DFT results

crystal & space group & case & theory & remark & result & experiment \\
\hline
Al5LiSb4Te2 (001) surface & C2 & - & r²SCAN+rVV10 & - & surface energy γ 0.6 J/m2 & - \\
Ta3W2Ni4 intermetallic & P4/mmm & - & r2SCAN meta-GGA & - & net spin moment 0.0 μB per atom & - \\
lanthanum indium titanium oxide (LaInTiO5) & Pnma & - & r2SCAN meta-GGA & - & formation energy per atom -3.0 eV atom⁻¹ & - \\
BiBaO2Cl & Cmcm & - & r2SCAN meta-GGA & - & net spin moment 0.0 μB per atom & - \\
Al16LiTe8S16 (111) surface & Cm & - & r2SCAN meta-GGA & perhaps lowered by a distortion & surface energy γ 0.5 J/m2 & - \\
cadmium gallium sulfide (CdGa4S7) & C2 & - & r2SCAN meta-GGA & - & net spin moment 0.0 μB per atom & - \\
Mn8Ca7Si17O48 & P1 & - & r²SCAN+U & - & atomic volume 12 A^3/atom & - \\
Ba5SrMg2Si4O16 & C2/m & - & NEVPT2 & - & Ni²⁺ ³A_2 → ³T_2 transition energy 0.85 eV; ³T1(F) crystal-field transition energy of divalent nickel 1.47 eV; Ni(II) ³T1(P) d–d band energy 3.13 eV & - \\
Cu2AgAsS4 & Pmn21 & - & the study of doping limits (r²SCAN, against HSE06's band edges) & - & CBM energy minus n-type Fermi-level pinning energy 0.58 eV; p-type Fermi level limit above E_v -0.66 eV & - \\
scandium platinum tin telluride (Sc2Pt2SnTe) & P-4m2 & - & r²SCAN+rVV10 & - & net spin moment 0.0 μB per atom & - \\
Si4C4F & P-3m1 & - & r²SCAN+rVV10 & - & theoretical density 3.11 g cm⁻³; signed distance to the hull of all other phases (positive above) 61 meV atom⁻¹; atomization energy per atom 6.35 eV atom⁻¹ & - \\
sodium lithium tin nitride (Na2LiSn3N3) & P31m & - & HSE06 hybrid DFT & - & computed smallest direct gap 2.41 eV & - \\
Y6Ge2SiS14 & P3 & - & r2SCAN meta-GGA & - & net spin moment 0.0 μB per atom & - \\
tantalum copper phosphide (TaCu7P4) & P-43m & - & r2SCAN meta-GGA & - & compression modulus 132 GPa & - \\
HfLuBa2HO5 & Pmc21 & - & r²SCAN+U ΔSCF, scaled to measurement & - & predicted lowest Ce³⁺ 4f → 5d excitation energy 2.38 eV & - \\
TlSbO2 & Cc & - & HSE06 hybrid DFT & - & computed smallest direct gap 3.36 eV; computed E_g^SOC 2.98 eV & - \\
CaTi2O4-type Cr2FeO4 & - & - & r²SCAN+U & - & atomic volume 10 A^3/atom & Cr2FeO4 (Fd-3m): volume 10.50 Å³/atom (diffraction) \\
CsCl-type MgPd & Pm-3m & (110) surface, sites: 2 & the study of adsorption in the RPA (on RPBE's orbitals and structures) & - & RPA site energy difference for adsorbed H (atop minus most favorable other site) 0.09 eV; RPA site-preference energy of CO (top minus best other site) -0.08 eV & - \\
Mn8CoNi3Al4 intermetallic & P-43m & - & r2SCAN meta-GGA & - & shear modulus 55 GPa; elastic modulus 141 GPa & - \\
Co10GeB3 (111) surface & Fm-3m & - & r2SCAN meta-GGA & - & vacuum work function 4.5 eV & - \\
Ba3Si6O12N2 & R-3 & - & r2SCAN meta-GGA & - & formation energy per atom -2.9 eV atom⁻¹ & - \\
strontium silver silicide (SrAg2Si2) & I4/mmm & - & r²SCAN+rVV10 & - & net spin moment 0.0 μB per atom & - \\
Sn3Ca2GeP4 & R-3m & - & HSE06 hybrid DFT & - & computed energy gap 0.0 eV & - \\
cesium lanthanum neodymium selenide (Cs2LaNdSe4) & P2/m & (10-1) face & r²SCAN+rVV10 & - & surface energy γ 0.4 J/m2 & - \\